Simulation summary

LDA run on Ca4GdO(BO3)3 (Cm, no. 8) finished: Gd spin moment = 6.74 μB
r2SCAN run on CsGdHgSe3 (Cmcm, no. 63) finished: Gd spin moment = 6.98 μB
LAK run on GdPt (Pnma, no. 62) finished: Gd spin moment = 7.14 μB
revPBE run on Gd3Ga5O12 garnet finished: Gd spin moment = 6.84 μB
vdW-DF2 run on GdNi (Cmcm, no. 63) finished: Gd spin moment = 6.95 μB, Ni spin moment = 0.02 μB; vs observed: ordered moment 0.12 μB (for Ni, roughly, spin and orbital parts together, opposite to the Gd moments, at 25 K, by x-ray magnetic circular dichroism, on a polycrystal)
r2SCAN run on hcp Gd (P63/mmc, no. 194) finished: Gd spin moment = 7.59 μB; vs observed: ordered moment 6.44 μB (single crystal, for Gd, local 4f moment by spin density integration, below saturation at unstated measurement temperature, excludes conduction electron polarization, polarized neutron diffraction)
BLYP run on GdPd3 (Pm-3m) finished: Gd spin moment = 6.93 μB
r2SCAN+D4 run on BaGd2ZnO5 (Pnma, no. 62) finished: Gd spin moment = 6.86 μB
r2SCAN0 run on huntite-type GdFe3(BO3)4 finished: Gd spin moment = 6.93 μB, Fe spin moment = 4.14 μB
r2SCANh run on cubic Laves phase GdFe2 finished: Gd spin moment = 7.76 μB, Fe spin moment = 2.93 μB
PBE+D3 run on GdFeO3 (Pnma, no. 62) finished: Gd spin moment = 6.78 μB, Fe spin moment = 3.51 μB
RPBE run on GdN (Fm-3m) finished: Gd spin moment = 6.87 μB; vs observed: GdN (Fm-3m): ordered moment 7 μB (film, 79.4 nm, for Gd, SQUID saturation magnetisation)
revPBE run on Gd(NO3)(OH)2 (P21) (remark: it relaxed far from the starting structure) finished: Gd spin moment = 6.85 μB
HSEsol run on GdScS3 (Pnma, no. 62) finished: Gd spin moment = 6.99 μB
BLYP run on cubic Laves phase GdRh2 finished: Gd spin moment = 6.96 μB
optB86b-vdW run on GdRu2 (P63/mmc, no. 194) finished: Gd spin moment = 6.97 μB, Ru spin moment = 0.14 μB
r2SCAN run on GdPdBi (F-43m) finished: Gd spin moment = 7.07 μB
PBE run on CsGdZnTe3 (Cmcm) finished: Gd spin moment = 6.90 μB
r2SCAN+rVV10 run on GdAl2 (Fd-3m, no. 227) finished: Gd spin moment = 7.34 μB
BEEF-vdW run on GdPd (Cmcm, no. 63) finished: Gd spin moment = 6.96 μB
PBEsol run on Ba2GdNbO6 (I4/m) finished: Gd spin moment = 6.76 μB
revPBE run on GdIr2 (Fd-3m) finished: Gd spin moment = 6.99 μB
vdW-DF2 run on GdCd4O(BO3)3 (Cm, no. 8) finished: Gd spin moment = 6.79 μB
BLYP run on GdIn3 (Pm-3m) finished: Gd spin moment = 6.98 μB
BEEF-vdW run on CsGdCdSe3 (Cmcm, no. 63) finished: Gd spin moment = 6.88 μB
r2SCAN+D4 run on GdRh2Si2 (I4/mmm, no. 139) finished: Gd spin moment = 7.14 μB
r2SCAN run on GdScO3 (Pnma) finished: Gd spin moment = 6.85 μB
PBE+U run on GdMnO3 (Pnma) finished: Gd spin moment = 6.79 μB, Mn spin moment = 3.39 μB
AM05 run on GdB6 (Pm-3m) finished: Gd spin moment = 6.77 μB; vs observed: ordered moment 6.9 μB (for Gd, neutron diffraction)
LDA run on Ba2GdInSe5 (Cmc21, no. 36) finished: Gd spin moment = 6.86 μB